| formula | space group | system | method | volume [Å³/atom] | measured |
|---|---|---|---|---|---|
| YPd2Bi | No. 225 | - | GGA-PBEsol | 19.9 | - |
| USb2O6 | No. 164 | - | r²SCAN | 13.2 | USb2O6 (C2/m): volume = 14.96 Å³/atom (diffraction) |
| HgInGa4Se8 | No. 111 | - | r²SCAN | 26.7 | - |
| MgSnS2 | No. 47 | - | MACE-MPA-0 (machine-learned potential) | 21.6 | - |
| MnS2 | No. 227 | - | GGA-PBEsol | 17.0 | MnS2 (Pa-3): volume = 18.76 Å³/atom (diffraction) |
| TiIr2Ge | No. 225 | - | r²SCAN | 14.7 | - |
| Li2SiO3 | No. 36 | under uniaxial strain of +3.6% in the [010] direction | rigid-ion Morse (force field) | 10.2 | unstrained Li2SiO3 (Cmc21): volume = 9.84 Å³/atom (diffraction) |
| MgPb3TeS2Se | No. 1 | 0.5 GPa | r²SCAN | 27.3 | - |
| MgZn3Se2Te2 | No. 25 | - | PET-OMat-S+D3(BJ) (machine-learned potential) | 26.3 | - |
| Ga2S2Te | No. 109 | -3% (110) biaxial strain | HSE | 25.2 | - |
| MnCoBi3 | No. 65 | - | MACE-MPA-0 (machine-learned potential) | 24.5 | - |
| Co5Pd3 | No. 160 | 5 GPa | r²SCAN | 12.3 | - |
| Cu3BiTe4 | No. 215 | - | GGA-PBEsol | 27.9 | - |
| W2CoRh | No. 1 | P1-type order, 50% pairs of dissimilar atoms | PET-OMat-S (machine-learned potential) | 14.1 | - |
| β-PbO | - | 2 GPa | PET-OMAD-S+D3(BJ) (machine-learned potential) | 16.9 | PbO (Pbcm) at ambient pressure: volume = 19.30 Å³/atom (diffraction) |
| GeBi2Sb2Te7 | No. 164 | under uniaxial strain of -2.25% in the [11-20] direction | rev-vdW-DF2 | 32.2 | - |
| CsCl-type LaIn | No. 221 | - | MACE-MPA-0 (machine-learned potential) | 30.9 | - |
| BaPt2B2 | No. 139 | - | PET-OMat-S (machine-learned potential) | 18.2 | - |
| Sc3Mn2PtGe3 | No. 38 | spin-paired calculation | GGA-PBEsol | 15.5 | - |
| SrCa3O4 | No. 221 | - | SCAN+rVV10 | 14.7 | - |
| MgGeP2 | No. 122 | +3% (001) biaxial strain | GGA-PBEsol | 22.2 | - |
| SnPt4S3Se7 | No. 156 | - | r2SCAN+D3(BJ) | 21.2 | - |
| rosiaite-type NiSb2O6 | No. 162 | - | r²SCAN | 11.4 | - |
| Li2TeCl6 | No. 162 | under uniaxial strain of +4.5% in the [1-100] direction | rev-vdW-DF2 | 24.0 | - |
| monoclinic tetrathiafulvalene (C6H4S4) | - | +1.5% (001) biaxial strain | rVV10 | 13.8 | unstrained C6H4S4 (P21/c): volume = 14.38 Å³/atom (290 K, diffraction) |
| CFN | No. 129 | - | PET-MAD-S 1.6+D3(BJ) (machine-learned potential) | 17.4 | - |
| W2Mo2CrC5 | No. 38 | -3% (001) biaxial strain | r²SCAN | 9.6 | - |
| Ru2NiAl2 | No. 107 | under uniaxial strain of -2.4% in the [001] direction | GGA-PBEsol | 12.6 | - |
| Cu4FeAl5 | No. 123 | - | GGA-PBEsol | 12.6 | - |
| Rh3IrAl4 | P4/mmm | - | LAK | 13.6 | - |
| HfFeAl5 | No. 123 | 2.5 GPa | BEEF-vdW | 15.8 | - |
| Ge4SiC | P3m1 | at 10 GPa | GAM | 17.6 | - |